According to DFT (r2SCAN), KCu4Te3S (R-3m) has a net magnetization of 0.00 μB/atom.
At the r2SCAN+rVV10 level, chalcopyrite As2MgSn shows a ΔH_f of -0.40 eV atom⁻¹.
According to DFT (r2SCAN), trigonal As2BaO8Pb (No. 150) has a computed electronic band gap of 1.92 eV.
According to DFT (r2SCAN), Sr2PaCmO6 (P21/c) has a maximum magnetic moment on an individual atom of 6.37 Bohr magnetons, a spontaneous magnetization of 0.00 T and a ferromagnetic stabilization energy relative to the lowest competing magnetic order of -1 meV per magnetic atom.
According to r2SCAN+rVV10, monoclinic S4TaTi (No. 10) has a volume per atom of 19.4 Å^3/atom.
According to DFT (r2SCAN), triclinic LiMoO3 (No. 2) has a maximum magnetic moment on an individual atom of 0.38 Bohr magnetons, a spontaneous magnetization of 0.00 T, a spin polarization ratio at the Fermi energy (absolute value) of 0.0 % and a ferromagnetic stabilization energy relative to the lowest competing magnetic order of -5 meV per magnetic atom.
According to hybrid DFT (HSE06), Bi2CuO2Br3 (Cmcm) has a computed electronic band gap of 1.41 eV.
At the BEEF-vdW against the same structure level, TiH (Fm-3m) (compare: structure) shows a BEEF-vdW excess energy over the more stable structure reported for the trial of 46 meV atom⁻¹.
At the DFT (r2SCAN) level, tetragonal B4BaC4Sr (No. 97) shows a computed electronic band gap of 0.34 eV.
At the DFT (r2SCAN) level, orthorhombic barium digermanide shows a ΔH_f of -0.63 eV atom⁻¹.
At the DFT (r2SCAN) level, tetragonal HgIn3Sr (No. 107) shows a density ρ of 7.53 g/cm³, an energy relative to the most stable decomposition products of -17 meV atom⁻¹, a cohesion energy of 2.32 eV atom⁻¹ and a total density of states (TDOS) at E_F of 0.23 per eV per atom.
According to r2SCAN+rVV10, tetragonal Be2Mn4Ni4P (No. 129) has a computed electronic band gap of 0.00 eV.
At the DFT-PBE level, Mg2Si (P6222) shows a ΔH_f of -0.01 eV atom⁻¹. In experiments on Mg2Si (Fm-3m), the formation enthalpy is -67 kJ/mol.
At the r2SCAN+U level, monoclinic O9P2Sr2V (No. 9) shows a volume per atom of 12.1 Å^3/atom.
According to hybrid DFT (HSE06), LiBi3O4I2 (Cmcm) has a computed minimum vertical gap between the valence and conduction bands of 3.23 eV.
According to hybrid DFT (HSE06), KAg(OH)2 (C2/m) has a ΔH_f of -0.97 eV atom⁻¹.
At the DFT (r2SCAN) level, hexagonal NbO2 (niobium(IV) oxide) (No. 194) (no spin) shows a density ρ of 5.47 g/cm³, a cohesion energy of 6.45 eV atom⁻¹ and a total density of states (TDOS) at E_F of 0.71 per eV per atom. Measurements on NbO2 (I41/a) find a density of 5.9 g/cm³ (X-ray). Measurements on NbO2 (tetragonal, I41/a) find a cohesive energy of 6.9272 eV per atom (0 K).
According to DFT (r2SCAN), Ba2NbN3 (Cmc21) has a density ρ of 5.37 g/cm³, an energy relative to the most stable decomposition products of 40 meV atom⁻¹ and a cohesion energy of 5.36 eV atom⁻¹.
At the DFT-PBE level, monoclinic La4O7Pd (No. 12) shows a density ρ of 6.80 g/cm³, an energy relative to the most stable decomposition products of 24 meV atom⁻¹ and a cohesion energy of 6.47 eV atom⁻¹.
According to DFT (r2SCAN), Ba2LaBiO6 (P21/c) has a net magnetization of 0.00 μB/atom.
At the hybrid DFT (HSE06) level, monoclinic NiSTe (No. 4) shows a computed electronic band gap of 0.49 eV.
According to DFT (r2SCAN), monoclinic CaNiSi2Y (No. 12) has a density ρ of 4.15 g/cm³, a cohesion energy of 4.70 eV atom⁻¹ and a total density of states (TDOS) at E_F of 0.37 per eV per atom.
According to r2SCAN+rVV10, Ac3Cu3Sb4 (I-43d) has a volume per atom of 25.8 Å^3/atom.
At the DFT (r2SCAN) level, EuSO4 (I-42m) shows a ferromagnetic stabilization energy relative to the lowest competing magnetic order of 1 meV per magnetic atom.
According to hybrid DFT (HSE06), rhombohedral BiBO3 (bismuth orthoborate) (No. 167) has a computed electronic band gap of 3.70 eV.
At the DFT (r2SCAN) level, Zr5N4Se4 (P2/m) shows a volume per atom of 17.8 Å^3/atom.
According to r2SCAN+U, MoO3 (Cmcm) has a density ρ of 4.29 g/cm³ and an energy relative to the most stable decomposition products of 34 meV atom⁻¹. Measurements on MoO3 (Pnma) find a density of 4.69 g/cm³ (298 K).
According to DFT-PBE, rhombohedral Ca2N3 (No. 166) has a volume per atom of 16.1 Å^3/atom.
At the DFT (r2SCAN) level, orthorhombic Ca6Ga2Os (No. 71) shows a ΔH_f of -0.14 eV atom⁻¹.
At the DFT (r2SCAN) level, Li2S (Pnma) shows a density ρ of 1.77 g/cm³ and a cohesion energy of 3.49 eV atom⁻¹. When Li2S (antifluorite, Fm-3m) is measured, the cohesive energy is 250.8 kcal/mol, or 3.625 eV per atom. When Li2S (cubic, Fm-3m) is measured, the density is 1.64 g/cm³ (298 K).
According to a study of an altermagnet's splitting in HSE06 (with r2SCAN's k-mesh correction), orthorhombic Cl3NaSc (No. 70) has a mean altermagnetic spin-splitting energy calculated with the HSE06 hybrid functional of 0.117 eV.
According to r2SCAN+U, rhombohedral Gd6O12W (No. 148) has a volume per atom of 14.1 Å^3/atom.